DFT results

Compound	Symmetry	Method	Result	measured
monoclinic Cs<sub>3</sub>Sr<sub>2</sub>PaS<sub>6</sub>	C2/m	r²SCAN+rVV10	centre of gravity of the occupied S 3p states with respect to the top of the valence band -0.99 eV	-
monoclinic Na<sub>2</sub>ThNpN<sub>4</sub>	P2/m	r2SCAN meta-GGA	computed band gap E<sub>g</sub> 1.01 eV	-
monoclinic In<sub>2</sub>GeTe<sub>6</sub>	C2/c	r²SCAN+rVV10	bandgap pressure coefficient α<sub>P</sub> -150 meV/GPa; computed ∂E<sub>g</sub>/∂(ln V) 1.56 eV; bulk modulus (K) 10.4 GPa	-
monoclinic Ti<sub>4</sub>V<sub>3</sub>	P2<sub>1</sub>/m	r²SCAN+SOC	MAE density 0.086 MJ/m³; magnetocrystalline anisotropy (MCA) 0.020 meV per magnetic atom	-
monoclinic SnIrTe	P2<sub>1</sub>/c	r2SCAN meta-GGA	n(Sn 5s) per atom summed over filled states 1.5; centre of gravity of the occupied Sn 5s states with respect to the top of the valence band -7.29 eV; n(Sn 5p) per atom summed over filled states 2.5; centre of gravity of the occupied Sn 5p states with respect to the top of the valence band -3.24 eV; n(Ir 5d) per atom summed over filled states 8.1; centre of gravity of the occupied Ir 5d states with respect to the top of the valence band -2.77 eV	-
monoclinic VFe<sub>2</sub>Pd<sub>6</sub>	C2/m	r2SCAN meta-GGA	volume per atom 14.3 Å³ per atom	-
HfTiCuZn	F-43m	r2SCAN meta-GGA	n(Hf 5d) per atom summed over filled states 3.5; mean energy of the filled hafnium 5d states measured from the Fermi level -2.10 eV; n(Ti 3d) per atom summed over filled states 3.0; mean energy of the filled titanium 3d states measured from the Fermi level -1.47 eV; n(Cu 3d) per atom summed over filled states 9.6; mean energy of the filled copper 3d states measured from the Fermi level -3.33 eV	-
hexagonal iron tetraboride (FeB<sub>4</sub>)	P6<sub>3</sub>/mmc	r2SCAN meta-GGA	volume per atom 7.2 Å³ per atom	FeB4 (Pnnm): volume 7.28 Å³/atom (diffraction)
orthorhombic Pd<sub>8</sub>Zn<sub>2</sub>Si	Immm	r2SCAN meta-GGA	reflectance at 450 nm 56 %; reflectance at 550 nm 61 %; reflectance at 633 nm 64 %; reflectance at 650 nm 65 %	-
monoclinic Li<sub>3</sub>Rh<sub>2</sub>NpSe<sub>6</sub>	C2/m	r2SCAN meta-GGA	b-axis hole mass m<sub>h</sub>,b 2.2 m0; hole band mass in a direction inclined at 3° to [100] 2.2 m0; m<sub>h</sub> at 3° to the (001) plane normal 9.7 m0	-
Ti4FeIr3	I4/mmm	r2SCAN meta-GGA	n(Ti 3d) per atom summed over filled states 2.9; mean energy of the filled titanium 3d states measured from the Fermi level -2.90 eV; n(Fe 3d) per atom summed over filled states 6.8; mean energy of the filled iron 3d states measured from the Fermi level -2.16 eV; n(Ir 5d) per atom summed over filled states 8.0; mean energy of the filled iridium 5d states measured from the Fermi level -4.04 eV	-
orthorhombic RbFePaO<sub>4</sub>	Imma	r²SCAN+U	closest Pa–O contact distance 2.04 Å; closest Fe–O contact distance 2.06 Å; closest Rb–O contact distance 2.60 Å	-
hexagonal GdNiP	P6<sub>3</sub>/mmc	r2SCAN meta-GGA	density of states at the Fermi level 0.37 per eV per atom	-
Sc4C3	I-43d	HSE06 hybrid DFT	computed minimum direct band gap 1.01 eV; computed energy gap including spin-orbit interaction 1.01 eV	-
triclinic C<sub>24</sub>H<sub>30</sub>Ho<sub>2</sub>O<sub>18</sub>P<sub>6</sub>	P-1	r²SCAN+rVV10	hole effective mass m<sub>h</sub>* at 4° from [010] 2.1 m0; hole effective mass along [10−1] 24 m0; effective mass of holes at an angle of 19° to [1−11] 31 m0	-
RuAg2TlCl6	R-3, no. 148	r²SCAN+rVV10	average Bader volume of Tl 31.6 Å3; average Bader volume of Ag 18.8 Å3; average Bader volume of Ru 13.3 Å3; average Bader volume of Cl 27.8 Å3	-
β-trilithium nitride	P6<sub>3</sub>/mmc	r2SCAN meta-GGA	computed band gap E<sub>g</sub> 1.80 eV	Li3N (P6/mmm): band gap 2.2 eV (300 K)
Ba2Au4Sn3Bi	P-4m2	r2SCAN meta-GGA	volume per atom 27.1 Å³ per atom	-
tetragonal gadolinium dicarbide (GdC<sub>2</sub>)	I4/mmm	r2SCAN meta-GGA	(ρλ)_max (worst transport axis) 12.8 ×10⁻¹⁶ Ω m²	-
monoclinic Na<sub>3</sub>Mg<sub>2</sub>IrO<sub>6</sub>	C2/m	r²SCAN shifted to the HSE06 gap	static index of refraction (electronic only) 2.48; optical dielectric constant 6.17; optical birefringence (λ → ∞) 0.938; birefringence (λ = 589 nm) 2.618; energy at which direct absorption first reaches 1 per micrometre 1.58 eV; computed absorption onset relative to the band gap 0.01 eV	-
orthorhombic NbW<sub>2</sub>B<sub>4</sub>	Immm	r2SCAN meta-GGA	n(Nb 4d) per atom summed over filled states 4.2; mean energy of the filled niobium 4d states measured from the Fermi level -4.69 eV; n(W 5d) per atom summed over filled states 4.9; mean energy of the filled tungsten 5d states measured from the Fermi level -4.30 eV; n(B 2p) per atom summed over filled states 2.5; mean energy of the filled boron 2p states measured from the Fermi level -6.20 eV	-
tetragonal Pt<sub>2</sub>VGa	P4/mmm	r2SCAN meta-GGA	reflectance dip wavelength 630 nm; reflectance at the dip minimum 51 %	-
orthorhombic La<sub>2</sub>PdGa	Amm2	r2SCAN meta-GGA	closest Pd–Ga contact distance 2.78 Å; closest La–Ga contact distance 3.17 Å; closest La–Pd contact distance 3.17 Å	-
orthorhombic LaCeNi<sub>2</sub>Ge<sub>4</sub>	Amm2	r2SCAN meta-GGA	net magnetic moment μ 0.00 μ_B/atom	-